Relaxed structures from a DFT study of interstitial Pd in MoSi2 (P6222)

They can include metastable forms and reference structures, such as a clean host or a free molecule. Learned potentials proposed many of the starting structures, and made any amorphous part.

A periodic cell (Mo24PdSi48), relaxed in r2SCAN with forces of up to 0.18 eV/Å left:
73
Lattice="0 -7.9397 -6.5772 0 -7.9397 6.5772 -9.1679 0 -6.5772" pbc="T T T"
Pd -9.165 -7.942 -12.061
Si -7.654 -8.575 -10.671
Si -7.965 -4.606 -8.765
Mo -8.004 -9.947 -8.713
Si -5.692 -8.577 -8.744
Si -8.061 -7.235 -8.716
Mo -5.701 -5.935 -8.743
Si -8.966 -14.252 -6.873
Mo -2.391 -8.005 -6.651
Si -6.803 -13.181 -6.575
Mo -9.165 -11.871 -6.58
Mo -4.583 -11.91 -6.56
Si -6.855 -10.611 -6.564
Si -4.607 -9.246 -6.593
Mo -6.88 -7.931 -6.573
Si -9.164 -6.651 -6.556
Si -4.582 -6.656 -6.588
Si -6.872 -5.256 -6.571
Si -6.879 -2.621 -6.57
Mo -4.582 -3.97 -6.55
Si -5.65 -15.164 -4.398
Si -7.989 -11.269 -4.381
Si -3.436 -11.277 -4.351
Mo -5.732 -9.918 -4.395
Si -3.521 -8.652 -4.394
Si -8.034 -8.594 -4.407
Si -5.722 -7.277 -4.398
Mo -8.027 -5.945 -4.393
Mo -3.473 -5.948 -4.387
Si -1.13 -4.674 -4.402
Si -5.782 -4.592 -4.389
Si -8.041 -3.263 -4.405
Si -3.39 -3.345 -4.389
Mo -5.699 -1.989 -4.388
Mo -7.929 -13.831 -4.315
Si -5.737 -12.541 -4.349
Mo -1.246 -9.986 -4.317
Si -1.512 -7.298 -4.102
Si -8.013 -7.322 -2.254
Si -3.493 -15.238 -2.205
Mo -1.17 -13.881 -2.249
Si -3.431 -12.576 -2.165
Si -1.208 -11.275 -2.188
Si -5.744 -11.244 -2.165
Mo -8.007 -9.941 -2.247
Mo -3.473 -9.946 -2.167
Si -5.682 -8.583 -2.204
Si -3.481 -7.304 -2.169
Mo -5.697 -5.925 -2.23
Si -7.97 -4.593 -2.232
Si -3.44 -4.62 -2.192
Si -5.734 -3.323 -2.192
Si -1.206 -3.348 -2.233
Mo -3.478 -2.017 -2.231
Si -1.114 -8.643 -2.141
Mo -1.172 -5.935 -2.136
Si -0.208 -1.628 -0.297
Mo -6.773 -7.875 -0.075
Si -2.288 -13.258 0.007
Si -2.294 -10.624 0.007
Si -4.584 -9.225 -0.012
Si -0.004 -9.227 0.019
Mo -2.285 -7.948 0.005
Si -4.559 -6.634 -0.018
Si -2.313 -5.269 0.013
Mo -0.002 -4.011 -0.005
Si -2.368 -2.701 0.002
Mo -1.146 -9.93 2.184
Si -3.449 -8.601 2.18
Si -1.136 -7.285 2.168
Mo -3.443 -5.96 2.183
Si -1.182 -4.608 2.198
Si -1.163 -8.559 4.321

A periodic cell (Mo24PdSi48, charge -2), relaxed in r2SCAN with forces of up to 0.13 eV/Å left:
73
Lattice="0 -7.9397 -6.5772 0 -7.9397 6.5772 -9.1679 0 -6.5772" pbc="T T T"
Pd -9.109 -7.926 -12.065
Si -7.618 -8.553 -10.657
Si -5.671 -8.554 -8.752
Mo -7.973 -9.938 -8.706
Si -8.04 -7.23 -8.688
Mo -5.675 -5.921 -8.712
Si -7.957 -4.573 -8.732
Si -8.948 -14.232 -6.875
Mo -2.373 -7.986 -6.668
Mo -9.151 -11.863 -6.589
Mo -4.571 -11.907 -6.558
Si -6.836 -10.627 -6.559
Si -9.156 -9.211 -6.559
Si -4.589 -9.238 -6.596
Mo -6.864 -7.931 -6.562
Si -4.558 -6.652 -6.587
Si -6.853 -5.244 -6.564
Mo -9.156 -3.992 -6.58
Si -6.855 -2.614 -6.583
Si -6.774 -13.263 -6.529
Si -9.154 -6.648 -6.55
Mo -4.562 -3.957 -6.541
Si -5.705 -15.109 -4.461
Si -7.973 -11.268 -4.375
Si -3.421 -11.27 -4.354
Mo -5.697 -9.914 -4.391
Si -8.021 -8.591 -4.404
Si -3.476 -8.639 -4.399
Si -5.69 -7.278 -4.401
Mo -8.007 -5.936 -4.393
Mo -3.435 -5.944 -4.399
Si -5.762 -4.578 -4.391
Si -1.114 -4.648 -4.389
Si -8.018 -3.251 -4.398
Si -3.37 -3.333 -4.389
Mo -5.686 -1.979 -4.38
Si -5.74 -12.541 -4.332
Mo -1.214 -9.993 -4.304
Mo -7.948 -13.773 -4.184
Si -1.456 -7.258 -4.104
Mo -1.152 -13.874 -2.267
Mo -8.015 -9.954 -2.268
Si -8.008 -7.311 -2.267
Mo -5.664 -5.912 -2.258
Si -3.483 -15.219 -2.208
Si -3.414 -12.57 -2.164
Si -1.179 -11.27 -2.182
Si -5.728 -11.238 -2.164
Mo -3.437 -9.944 -2.177
Si -5.646 -8.596 -2.232
Si -3.448 -7.292 -2.172
Si -7.932 -4.592 -2.217
Si -3.427 -4.612 -2.19
Si -5.709 -3.316 -2.19
Si -1.188 -3.333 -2.229
Mo -3.458 -2.006 -2.231
Si -1.1 -8.632 -2.146
Mo -1.188 -5.927 -2.108
Si -0.188 -1.617 -0.3
Mo -6.711 -7.916 -0.205
Si -2.253 -13.248 0.002
Si -2.279 -10.614 0.003
Si -4.556 -9.218 -0.028
Mo -2.259 -7.945 0.01
Si -4.555 -6.649 -0.036
Si -2.311 -5.26 0.022
Si -2.354 -2.686 0.001
Mo -1.14 -9.918 2.176
Si -3.455 -8.58 2.173
Si -1.127 -7.276 2.17
Mo -3.449 -5.947 2.182
Si -1.173 -4.593 2.197
Si -1.148 -8.555 4.315

A periodic cell (Mo24PdSi48, charge -4), relaxed in r2SCAN with forces of up to 0.21 eV/Å left:
73
Lattice="0 -7.9397 -6.5772 0 -7.9397 6.5772 -9.1679 0 -6.5772" pbc="T T T"
Pd -9.044 -8 -12.008
Si -7.562 -8.717 -10.571
Si -5.749 -8.624 -8.793
Si -8.055 -7.266 -8.695
Mo -5.687 -5.951 -8.739
Si -7.951 -4.585 -8.736
Mo -8.069 -9.896 -8.54
Si -8.988 -14.281 -6.827
Mo -2.358 -7.984 -6.669
Mo -9.165 -11.915 -6.554
Mo -4.577 -11.901 -6.561
Si -4.599 -9.221 -6.602
Si -9.15 -6.625 -6.553
Si -4.569 -6.649 -6.6
Si -6.85 -5.259 -6.57
Mo -9.144 -3.981 -6.597
Mo -4.548 -4.018 -6.591
Si -6.854 -2.622 -6.62
Si -6.795 -13.261 -6.544
Si -6.841 -10.641 -6.528
Mo -6.874 -7.906 -6.524
Mo -5.563 -1.937 -4.585
Si -5.703 -15.181 -4.465
Si -7.971 -11.287 -4.369
Si -3.418 -11.271 -4.354
Mo -5.689 -9.92 -4.388
Si -8.026 -8.575 -4.394
Si -3.456 -8.638 -4.4
Si -5.677 -7.267 -4.402
Mo -8.018 -5.915 -4.383
Mo -3.426 -5.947 -4.403
Si -1.114 -4.656 -4.373
Si -5.757 -4.537 -4.413
Si -3.38 -3.332 -4.415
Si -7.987 -3.231 -4.371
Si -5.741 -12.563 -4.345
Mo -1.198 -10.011 -4.264
Mo -7.952 -13.78 -4.196
Si -1.427 -7.235 -4.118
Mo -1.152 -13.883 -2.252
Mo -8.007 -9.948 -2.278
Si -8.013 -7.289 -2.253
Mo -5.669 -5.89 -2.275
Si -3.503 -15.234 -2.215
Si -3.407 -12.589 -2.183
Si -5.726 -11.259 -2.175
Si -1.185 -11.275 -2.15
Mo -3.432 -9.939 -2.175
Si -5.643 -8.587 -2.242
Si -3.447 -7.278 -2.177
Si -7.94 -4.566 -2.194
Si -3.441 -4.597 -2.196
Si -5.745 -3.252 -2.225
Si -1.203 -3.329 -2.224
Mo -3.482 -2.001 -2.23
Si -1.111 -8.606 -2.134
Mo -1.198 -5.907 -2.104
Si -0.193 -1.61 -0.316
Mo -6.692 -7.888 -0.218
Si -4.517 -9.185 -0.076
Si -2.26 -13.248 -0.003
Si -2.285 -10.631 0.008
Mo -2.254 -7.909 0.01
Si -4.554 -6.618 -0.036
Si -2.308 -5.241 0.024
Si -2.357 -2.662 0.015
Si -0.027 -9.184 0.059
Mo -1.149 -9.917 2.184
Si -3.437 -8.556 2.155
Si -1.126 -7.256 2.17
Mo -3.44 -5.933 2.177
Si -1.155 -4.587 2.208
Si -1.147 -8.545 4.306

A periodic cell (Mo24PdSi48, charge -4, atomic moments summing to 1.7 μB), relaxed in r2SCAN with forces of up to 0.11 eV/Å left:
73
Lattice="0 -7.9397 -6.5772 0 -7.9397 6.5772 -9.1679 0 -6.5772" pbc="T T T"
Pd -9.061 -8.006 -12.026
Si -7.572 -8.705 -10.582
Si -5.751 -8.628 -8.789
Si -8.056 -7.262 -8.698
Mo -5.691 -5.941 -8.745
Si -7.96 -4.582 -8.733
Mo -8.078 -9.891 -8.548
Si -8.973 -14.277 -6.833
Mo -2.361 -7.999 -6.66
Si -6.793 -13.222 -6.572
Mo -4.579 -11.906 -6.56
Si -4.595 -9.226 -6.605
Si -4.568 -6.646 -6.6
Si -6.86 -5.255 -6.565
Mo -4.555 -4.019 -6.588
Si -6.863 -2.628 -6.628
Mo -9.161 -11.914 -6.545
Si -6.843 -10.632 -6.534
Mo -6.87 -7.908 -6.532
Si -9.15 -6.625 -6.546
Mo -5.571 -1.937 -4.587
Si -5.674 -15.193 -4.432
Si -7.959 -11.284 -4.374
Si -3.422 -11.269 -4.356
Mo -5.676 -9.922 -4.403
Si -8.014 -8.563 -4.404
Si -3.466 -8.642 -4.401
Si -5.682 -7.264 -4.4
Mo -7.998 -5.928 -4.372
Mo -3.425 -5.948 -4.399
Si -1.116 -4.659 -4.378
Si -5.754 -4.543 -4.412
Si -3.379 -3.333 -4.414
Si -7.986 -3.231 -4.371
Si -5.729 -12.56 -4.344
Mo -1.219 -9.995 -4.274
Mo -7.93 -13.803 -4.239
Si -1.44 -7.268 -4.114
Mo -7.997 -9.893 -2.32
Si -8.014 -7.29 -2.254
Mo -5.659 -5.883 -2.264
Si -3.496 -15.24 -2.211
Mo -1.155 -13.874 -2.246
Si -3.411 -12.585 -2.182
Si -5.733 -11.253 -2.181
Si -1.193 -11.273 -2.156
Mo -3.441 -9.936 -2.169
Si -5.651 -8.572 -2.239
Si -3.451 -7.277 -2.175
Si -7.947 -4.564 -2.203
Si -3.434 -4.595 -2.195
Si -5.742 -3.252 -2.228
Si -1.177 -3.32 -2.215
Mo -3.483 -2.001 -2.23
Si -1.111 -8.608 -2.123
Mo -1.185 -5.904 -2.12
Si -0.176 -1.645 -0.334
Mo -6.714 -7.864 -0.171
Si -4.529 -9.186 -0.071
Si -2.268 -13.254 -0.002
Si -2.287 -10.635 0.008
Mo -2.261 -7.911 0.011
Si -4.549 -6.607 -0.029
Si -2.309 -5.243 0.024
Si -2.342 -2.684 0.009
Si -0.026 -9.19 0.062
Mo -0.032 -4.007 0.051
Mo -1.153 -9.918 2.18
Si -3.429 -8.566 2.161
Si -1.125 -7.259 2.172
Mo -3.433 -5.941 2.18
Si -1.161 -4.598 2.216
Si -1.119 -8.546 4.312

A periodic cell (Mo24PdSi48, charge -3, atomic moments summing to 0.9 μB), relaxed in r2SCAN with forces of up to 0.12 eV/Å left:
73
Lattice="0 -7.9397 -6.5772 0 -7.9397 6.5772 -9.1679 0 -6.5772" pbc="T T T"
Pd -9.067 -7.997 -12.01
Si -7.562 -8.706 -10.587
Si -5.748 -8.627 -8.788
Mo -5.686 -5.952 -8.751
Si -7.945 -4.601 -8.751
Si -8.056 -7.268 -8.707
Mo -8.076 -9.891 -8.553
Si -8.981 -14.277 -6.83
Mo -2.366 -7.991 -6.657
Si -6.794 -13.212 -6.577
Mo -4.574 -11.896 -6.563
Si -4.601 -9.223 -6.602
Si -9.146 -6.626 -6.554
Si -4.571 -6.648 -6.601
Si -6.85 -5.263 -6.572
Mo -9.144 -3.99 -6.589
Mo -4.55 -4.018 -6.592
Si -6.854 -2.621 -6.612
Mo -9.163 -11.911 -6.545
Si -6.843 -10.625 -6.534
Mo -6.873 -7.906 -6.53
Mo -5.562 -1.942 -4.581
Si -5.656 -15.194 -4.427
Si -5.725 -12.557 -4.351
Si -7.968 -11.285 -4.375
Si -3.419 -11.268 -4.353
Mo -5.697 -9.917 -4.389
Si -8.022 -8.574 -4.394
Si -3.476 -8.643 -4.398
Si -5.686 -7.263 -4.399
Mo -8.016 -5.915 -4.384
Mo -3.436 -5.946 -4.394
Si -1.114 -4.667 -4.381
Si -5.756 -4.542 -4.411
Si -3.378 -3.335 -4.415
Si -7.988 -3.233 -4.375
Mo -7.92 -13.808 -4.261
Mo -1.214 -10.003 -4.279
Si -1.456 -7.269 -4.114
Mo -7.995 -9.942 -2.272
Mo -5.674 -5.89 -2.26
Si -3.494 -15.238 -2.213
Mo -1.151 -13.881 -2.249
Si -3.405 -12.585 -2.182
Si -5.726 -11.26 -2.175
Si -1.192 -11.271 -2.155
Mo -3.446 -9.938 -2.168
Si -5.658 -8.574 -2.224
Si -8.011 -7.291 -2.244
Si -3.456 -7.279 -2.175
Si -7.953 -4.56 -2.202
Si -3.438 -4.596 -2.197
Si -5.746 -3.253 -2.227
Si -1.197 -3.332 -2.227
Mo -3.478 -2.001 -2.229
Si -1.113 -8.612 -2.126
Mo -1.179 -5.911 -2.122
Si -0.192 -1.618 -0.314
Si -4.527 -9.184 -0.065
Mo -6.717 -7.858 -0.144
Si -2.268 -13.252 -0.001
Si -2.283 -10.631 0.008
Mo -2.26 -7.906 0.009
Si -4.547 -6.604 -0.028
Si -2.3 -5.243 0.017
Si -2.354 -2.668 0.012
Si -0.025 -9.19 0.059
Mo -1.145 -9.921 2.185
Si -3.424 -8.564 2.16
Si -1.123 -7.26 2.172
Mo -3.431 -5.933 2.177
Si -1.152 -4.591 2.207
Si -1.143 -8.546 4.312

A periodic cell (Mo24PdSi48, charge -1, atomic moments summing to 0.8 μB), relaxed in r2SCAN with forces of up to 0.13 eV/Å left:
73
Lattice="0 -7.9397 -6.5772 0 -7.9397 6.5772 -9.1679 0 -6.5772" pbc="T T T"
Si -7.655 -8.57 -10.671
Si -7.965 -4.598 -8.756
Mo -7.998 -9.944 -8.713
Si -5.694 -8.574 -8.747
Si -8.056 -7.232 -8.711
Mo -5.701 -5.932 -8.744
Si -8.964 -14.233 -6.881
Mo -2.413 -7.998 -6.658
Si -6.799 -13.186 -6.574
Mo -9.153 -11.859 -6.558
Mo -4.585 -11.908 -6.561
Si -6.852 -10.612 -6.563
Si -4.608 -9.243 -6.598
Mo -6.885 -7.935 -6.567
Si -9.166 -6.657 -6.552
Si -4.584 -6.656 -6.592
Si -6.875 -5.258 -6.572
Si -6.88 -2.619 -6.578
Mo -4.583 -3.971 -6.548
Pd 0 -7.938 -5.496
Si -5.661 -15.158 -4.406
Si -7.984 -11.267 -4.381
Mo -5.715 -9.921 -4.397
Si -3.511 -8.66 -4.403
Si -8.03 -8.594 -4.403
Si -5.716 -7.281 -4.397
Mo -3.464 -5.951 -4.389
Mo -8.015 -5.949 -4.395
Si -1.135 -4.667 -4.398
Si -5.778 -4.595 -4.391
Si -8.035 -3.272 -4.399
Si -3.391 -3.344 -4.391
Mo -5.707 -1.987 -4.391
Mo -7.936 -13.819 -4.302
Si -5.736 -12.544 -4.346
Si -3.436 -11.275 -4.348
Mo -1.237 -9.999 -4.305
Si -1.515 -7.308 -4.097
Mo -1.163 -13.884 -2.274
Mo -8.009 -9.939 -2.268
Si -8.025 -7.321 -2.254
Si -3.491 -15.232 -2.206
Si -3.426 -12.576 -2.168
Si -1.208 -11.283 -2.179
Si -5.747 -11.245 -2.168
Mo -3.473 -9.949 -2.167
Si -5.683 -8.588 -2.206
Si -3.479 -7.308 -2.171
Mo -5.693 -5.923 -2.235
Si -7.973 -4.6 -2.224
Si -3.441 -4.618 -2.19
Si -5.733 -3.324 -2.191
Si -1.202 -3.342 -2.226
Mo -3.481 -2.018 -2.236
Si -1.12 -8.649 -2.134
Mo -1.177 -5.938 -2.135
Si -0.208 -1.645 -0.301
Mo -6.758 -7.881 -0.083
Si -2.287 -13.261 -0.002
Si -2.292 -10.622 0.007
Si -4.583 -9.224 -0.015
Si -0.003 -9.221 0.025
Mo -2.283 -7.944 0.011
Si -4.561 -6.636 -0.022
Si -2.317 -5.266 0.015
Mo -0.015 -4.018 0.015
Si -2.372 -2.693 0.004
Mo -1.156 -9.928 2.185
Si -3.455 -8.596 2.181
Si -1.14 -7.286 2.173
Mo -3.46 -5.958 2.18
Si -1.185 -4.611 2.197
Si -1.15 -8.561 4.324

A periodic cell (Mo24PdSi48, charge -1, atomic moments summing to 0.8 μB), relaxed in r2SCAN with forces of up to 0.19 eV/Å left:
73
Lattice="0 -7.9397 -6.5772 0 -7.9397 6.5772 -9.1679 0 -6.5772" pbc="T T T"
Si -8.075 -8.587 -10.988
Mo -8.127 -9.856 -8.866
Si -5.747 -8.662 -8.781
Si -8.064 -7.315 -8.793
Mo -5.738 -5.978 -8.783
Si -7.997 -4.631 -8.767
Pd -6.876 -11.922 -7.713
Si -9.149 -14.541 -6.602
Si -4.597 -9.298 -6.602
Mo -6.87 -7.93 -6.578
Mo -2.289 -7.947 -6.605
Si -4.567 -6.668 -6.604
Si -6.885 -5.268 -6.621
Mo -9.16 -3.968 -6.602
Si -6.864 -2.694 -6.623
Si -6.672 -13.538 -6.298
Si -7.066 -10.306 -6.303
Mo -8.047 -5.979 -4.497
Si -5.762 -4.675 -4.454
Si -7.987 -3.285 -4.46
Mo -5.711 -1.984 -4.5
Si -5.675 -15.269 -4.371
Si -3.389 -11.268 -4.392
Mo -1.175 -9.911 -4.436
Si -8.075 -8.573 -4.369
Si -3.441 -8.615 -4.422
Si -5.676 -7.314 -4.41
Si -1.141 -7.285 -4.425
Mo -3.409 -5.987 -4.434
Si -1.194 -4.633 -4.389
Si -3.413 -3.346 -4.425
Mo -8.035 -13.922 -4.349
Si -5.696 -12.547 -4.341
Si -8.052 -11.294 -4.346
Mo -5.717 -9.919 -4.349
Si -8.404 -4.629 -2.516
Si -5.348 -3.328 -2.514
Mo -5.625 -6.049 -2.288
Si -3.495 -15.269 -2.206
Mo -1.193 -13.905 -2.201
Si -3.422 -12.586 -2.2
Si -5.756 -11.272 -2.19
Si -1.238 -11.215 -2.194
Mo -8.017 -9.926 -2.206
Mo -3.435 -9.944 -2.202
Si -5.689 -8.587 -2.214
Si -1.136 -8.583 -2.242
Si -3.449 -7.32 -2.243
Si -8.005 -7.242 -2.204
Mo -1.149 -5.961 -2.203
Si -3.348 -4.686 -2.193
Si -1.162 -3.319 -2.2
Mo -3.384 -1.998 -2.194
Si -2.306 -13.212 -0.011
Mo -4.588 -11.932 -0.026
Si -2.308 -10.619 -0.001
Si -4.576 -9.242 -0.041
Si -0.086 -9.237 -0.035
Mo -6.877 -7.969 -0.001
Mo -2.29 -7.951 -0.028
Si -4.491 -6.666 -0.035
Si -0.004 -6.659 -0.041
Si -2.274 -5.283 -0.004
Si -2.273 -2.691 -0.012
Si -0.014 -1.291 -0.029
Mo -0.118 -11.873 0.07
Mo -4.471 -4.029 0.067
Mo -1.177 -9.911 2.196
Si -3.432 -8.595 2.176
Si -1.149 -7.308 2.174
Mo -3.402 -5.992 2.196
Si -1.172 -4.617 2.15
Si -1.089 -8.573 4.37

A periodic cell (Mo24PdSi48, charge -3, atomic moments summing to 0.8 μB), relaxed in r2SCAN with forces of up to 0.12 eV/Å left:
73
Lattice="0 -7.9397 -6.5772 0 -7.9397 6.5772 -9.1679 0 -6.5772" pbc="T T T"
Si -8.058 -8.66 -11.009
Si -7.665 -7.293 -9.067
Mo -7.944 -9.997 -8.826
Mo -5.695 -5.952 -8.752
Si -8.04 -4.673 -8.776
Si -5.671 -8.643 -8.733
Si -9.165 -14.604 -6.585
Si -6.86 -13.2 -6.58
Mo -4.595 -11.9 -6.574
Si -6.793 -10.616 -6.579
Si -4.572 -9.242 -6.551
Mo -2.295 -7.941 -6.558
Si -4.588 -6.654 -6.555
Mo -4.601 -3.963 -6.585
Si -6.894 -2.699 -6.584
Mo -6.763 -7.985 -6.46
Si -6.934 -5.312 -6.549
Si -8.991 -9.545 -6.278
Mo -8.004 -13.879 -4.471
Mo -1.166 -9.965 -4.453
Si -5.704 -15.246 -4.394
Si -5.718 -12.551 -4.37
Si -3.423 -11.277 -4.389
Mo -5.683 -9.955 -4.357
Si -3.474 -8.577 -4.387
Si -1.121 -7.261 -4.423
Mo -3.484 -5.929 -4.42
Si -5.764 -4.653 -4.385
Si -1.211 -4.602 -4.39
Si -8.026 -3.384 -4.405
Si -3.458 -3.309 -4.398
Mo -5.732 -2.009 -4.406
Si -7.965 -11.283 -4.345
Si -8.003 -8.579 -4.304
Si -5.68 -7.301 -4.333
Mo -8 -6.044 -4.164
Si -1.479 -8.606 -2.454
Mo -1.286 -5.877 -2.296
Si -3.462 -15.212 -2.169
Si -3.382 -12.54 -2.183
Si -5.787 -11.282 -2.179
Si -1.147 -11.232 -2.181
Mo -7.995 -9.917 -2.204
Mo -3.468 -9.926 -2.181
Si -5.714 -8.609 -2.166
Si -3.5 -7.235 -2.16
Si -7.975 -4.612 -2.153
Si -3.454 -4.613 -2.21
Si -5.759 -3.332 -2.219
Si -1.244 -3.322 -2.222
Mo -3.483 -1.969 -2.191
Mo -1.164 -13.901 -2.147
Si -8.041 -7.34 -2.125
Mo -5.691 -5.954 -2.144
Pd 0.001 -7.858 -1.044
Mo -0.104 -3.868 -0.169
Si -2.325 -13.187 0.003
Mo -0.008 -11.922 0.031
Si -2.282 -10.557 0.006
Si -4.596 -9.232 0.016
Mo -6.879 -7.958 0.018
Si -4.584 -6.64 0.032
Si -2.349 -5.237 -0.016
Si -2.327 -2.669 -0.031
Si -0.025 -1.291 -0.031
Mo -2.411 -7.904 0.125
Si -0.118 -6.193 0.38
Si -3.496 -8.587 2.22
Mo -3.471 -5.926 2.223
Si -1.112 -4.635 2.19
Mo -1.179 -9.954 2.262
Si -1.131 -7.312 2.263
Si -1.132 -8.594 4.415

A periodic cell (Mo24PdSi48, charge -2), relaxed in r2SCAN with forces of up to 0.13 eV/Å left:
73
Lattice="0 -7.9397 -6.5772 0 -7.9397 6.5772 -9.1679 0 -6.5772" pbc="T T T"
Si -8.081 -8.585 -11.011
Mo -8.124 -9.85 -8.876
Si -5.725 -8.686 -8.793
Si -8.052 -7.317 -8.803
Mo -5.742 -5.995 -8.796
Si -7.997 -4.647 -8.769
Pd -6.82 -11.872 -7.749
Si -6.9 -2.707 -6.655
Si -9.152 -14.539 -6.603
Si -4.589 -9.29 -6.577
Mo -6.867 -7.928 -6.573
Mo -2.277 -7.896 -6.577
Si -4.565 -6.651 -6.605
Si -6.884 -5.282 -6.62
Mo -9.159 -3.997 -6.601
Si -6.689 -13.507 -6.33
Si -7.071 -10.301 -6.295
Mo -5.801 -2.028 -4.609
Mo -8.06 -5.996 -4.484
Si -5.773 -4.641 -4.451
Si -8.005 -3.299 -4.469
Si -5.683 -15.296 -4.388
Mo -8.038 -13.913 -4.363
Si -3.387 -11.273 -4.384
Mo -1.173 -9.912 -4.432
Si -8.076 -8.577 -4.37
Si -3.439 -8.598 -4.417
Si -5.67 -7.3 -4.414
Si -1.139 -7.27 -4.416
Mo -3.417 -5.963 -4.418
Si -1.205 -4.619 -4.389
Si -3.468 -3.297 -4.386
Si -5.704 -12.561 -4.348
Si -8.051 -11.3 -4.344
Mo -5.712 -9.917 -4.344
Si -5.285 -3.238 -2.569
Si -8.369 -4.638 -2.505
Mo -5.637 -6.036 -2.302
Si -3.488 -15.297 -2.19
Mo -1.172 -13.906 -2.213
Si -3.413 -12.591 -2.198
Si -5.757 -11.281 -2.197
Si -1.231 -11.223 -2.198
Mo -8.025 -9.928 -2.213
Mo -3.436 -9.941 -2.209
Si -5.692 -8.572 -2.219
Si -1.138 -8.581 -2.241
Si -3.455 -7.308 -2.238
Si -8.013 -7.242 -2.211
Mo -1.143 -5.971 -2.204
Si -3.342 -4.658 -2.178
Si -1.149 -3.336 -2.186
Mo -3.296 -2.03 -2.049
Si -4.587 -9.234 -0.059
Si -2.306 -13.214 -0.003
Mo -4.593 -11.943 -0.049
Si -2.315 -10.628 0.003
Si -0.09 -9.239 -0.034
Mo -2.295 -7.958 -0.028
Mo -6.888 -7.936 -0.028
Si -4.503 -6.659 -0.021
Si -0.005 -6.669 -0.044
Si -2.274 -5.307 0.002
Si -2.245 -2.713 0.022
Si -0.017 -1.28 -0.029
Mo -0.097 -11.866 0.057
Mo -4.459 -4.055 0.093
Mo -1.187 -9.914 2.196
Si -3.462 -8.646 2.208
Si -1.166 -7.32 2.175
Mo -3.402 -6.012 2.214
Si -1.17 -4.628 2.154
Si -1.091 -8.577 4.382

A periodic cell (Mo24PdSi48, charge -4), relaxed in r2SCAN with forces of up to 0.18 eV/Å left:
73
Lattice="0 -7.9397 -6.5772 0 -7.9397 6.5772 -9.1679 0 -6.5772" pbc="T T T"
Si -8.07 -8.62 -11.008
Si -7.601 -7.196 -9.127
Mo -7.954 -9.978 -8.837
Si -8.014 -4.706 -8.791
Si -5.664 -8.611 -8.716
Mo -5.605 -5.988 -8.585
Pd -9.113 -7.816 -7.663
Si -6.873 -13.191 -6.6
Mo -4.6 -11.906 -6.573
Si -6.806 -10.612 -6.559
Mo -2.295 -7.974 -6.556
Si -6.892 -2.68 -6.584
Si -4.573 -9.271 -6.543
Si -4.558 -6.683 -6.517
Si -6.928 -5.305 -6.519
Mo -6.758 -8.013 -6.435
Si -9.01 -9.515 -6.31
Mo -8.103 -13.928 -4.589
Si -5.765 -15.191 -4.352
Si -7.977 -11.312 -4.36
Si -3.436 -11.288 -4.385
Mo -1.164 -9.979 -4.444
Si -3.471 -8.59 -4.383
Si -1.138 -7.273 -4.437
Mo -3.479 -5.928 -4.419
Si -5.76 -4.636 -4.38
Si -1.218 -4.6 -4.414
Si -8.019 -3.367 -4.407
Si -3.455 -3.293 -4.388
Mo -5.74 -1.982 -4.391
Si -5.748 -12.605 -4.338
Mo -5.682 -9.983 -4.336
Si -8.013 -8.595 -4.31
Si -5.677 -7.308 -4.325
Mo -7.996 -6.043 -4.159
Si -1.452 -8.608 -2.453
Mo -1.287 -5.88 -2.305
Si -3.45 -15.229 -2.153
Mo -1.174 -13.901 -2.154
Si -3.389 -12.545 -2.169
Si -5.781 -11.312 -2.159
Si -1.156 -11.227 -2.188
Mo -7.999 -9.932 -2.216
Mo -3.451 -9.924 -2.188
Si -5.708 -8.617 -2.166
Si -3.497 -7.24 -2.167
Mo -5.689 -5.95 -2.151
Si -7.978 -4.592 -2.159
Si -3.458 -4.612 -2.206
Si -5.764 -3.317 -2.214
Si -1.23 -3.324 -2.233
Mo -3.477 -1.978 -2.194
Si -8.04 -7.35 -2.134
Mo -0.099 -3.875 -0.175
Si -0.034 -14.623 -0.045
Si -2.328 -13.17 0.002
Mo -0.02 -11.888 0.002
Mo -4.586 -11.846 0.025
Si -2.286 -10.55 0.006
Si -4.597 -9.234 0.026
Mo -6.884 -7.967 -0.01
Si -4.593 -6.648 0.037
Si -2.348 -5.238 -0.009
Si -2.325 -2.679 -0.034
Si -0.023 -1.309 -0.034
Mo -2.389 -7.89 0.111
Si -0.11 -6.196 0.386
Mo -1.182 -9.941 2.247
Si -3.511 -8.569 2.22
Mo -3.486 -5.93 2.222
Si -1.104 -4.636 2.189
Si -1.128 -7.316 2.264
Si -1.133 -8.61 4.411
